Simulation summary

Ti2HfCN2 (Immm); GGA-PBE; V/N: 11 Å³/atom
ordered Ga0.8Al0.2P(100) (Imm2), 5.8 Å film; GGA-PBEsol (remark: doubtful: it includes the strain energy of another functional's geometry); surface formation energy: 1.0 J m-2
Li4ScNbN4 (P2/m); PW91 (remark: doubtful: it includes the strain energy of another functional's geometry); E_form: -1.0 eV per atom
Cd1 Mg1 O3 Zn1 (P3m1), neutral Zn_Mg center (site 2 of 2), 36-atom cell, from the pure elements; GGA-PBEsol; E_form: 2.4 eV
rhombohedral bismuth(0001), 3.9 Å film; revPBE; IP: 4.6 eV
α-aluminum oxide(0001) (R-3c), 8.7 Å film; WC; electron affinity (EA): 1.8 eV [measured: Al2O3 (phase not stated): electron affinity 1.35 eV]
titanium monoxide (P-62m); GGA-PBE; lattice parameter along the a axis: 5.023 Å; lattice parameter c: 2.876 Å [measured: a = 4.994, c = 2.877 Å (single crystal, X-ray diffraction)]
ruthenium ditelluride, (010) surface slab, about 13 Å thick, with Se for the outermost Te; rev-vdW-DF2; electron affinity (EA): 4.9 eV
SnSiGe2 (P-4m2); r²SCAN; ρ: 4.899 g/cm3; mean nearest-neighbour (NN) spacing: 2.485 Å; average distance from Si to its 4 nearest neighbors: 2.444 Å; average distance from Sn to its 4 nearest neighbors: 2.609 Å
Bi2Se3 (Pnma), (100) surface, 11.7 Å film; MS2; IP: 5.4 eV
wolframite-type scandium tantalate(010), 17.0 Å film; WC; electron affinity (EA): 2.8 eV
Ca1 Ce1 O7 Zr2 (Imma), La_Zr center (site 2 of 2), 1 in 8; GGA-PBE; ΔE_sub: 2.7 eV
Bi3 Sb3 Se4 Te5 (P1), neutral Bi_Te center (next to 1 Bi and 2 Sb), 30-atom cell; PBE+D3; calculated gap between the highest occupied and lowest unoccupied levels: 0.000 eV; calculated widest gap in the density of states around EF: 0.205 eV
Al5 Cu1 (Cmmm), Li_Cu center, 1 in 6; GGA-PBEsol; density of states within about 0.4 eV of the Fermi energy: 0.354 states/eV per atom
Al5 W1(10-10) (P6_322), 8.4 Å film; GGA-PBE; E_vac − EF: 4.2 eV
WMo2S6 (Cm); HSE; calculated Eg^dir: 1.474 eV
alpha-gallium(III) oxide(0001) (R-3c), 9.0 Å film; DFT-LDA; IP: 7.3 eV
B20 nickel monosilicide(001), 8.9 Å film; r²SCAN; density of states within about 0.2 eV of the Fermi energy: 0.280 states/eV per atom
Al1 As3 Ga1 In1 (P3m1), neutral Al_Ga center, 24-atom cell; GGA-PBEsol; average outward relaxation of the first-neighbor shell around the defect: 0.000 Å; largest displacement of a host atom: 0.006 Å
ordered PbTe0.5S0.5 (P4/mmm); GGA-PBEsol; E_mix (ref. PbS and PbTe, both Fm-3m): 85.83 meV/atom
rutile-type calcium bromide (P4_2/mnm), neutral Cu_i center, 24-atom cell, Br-rich; r²SCAN; E_form: 3.3 eV
ferroelectric LiNbO3 (R3c); DFT-LDA (remark: doubtful: it includes the strain energy of another functional's geometry); E_form: -3.0 eV per atom [measured: formation enthalpy -1342 kJ/mol (rhombohedral, powder, 298 K, oxide melt solution calorimetry with thermochemical cycle)]
ordered Cd0.5Zn0.5Se0.5Te0.5 (Pmm2); GGA-PBE; lattice parameter along the a axis: 4.339 Å; cell length b: 4.384 Å; lattice parameter c: 6.219 Å
Si3GeSn2 (Imm2); GGA-PBEsol; E_form: 0.1 eV per atom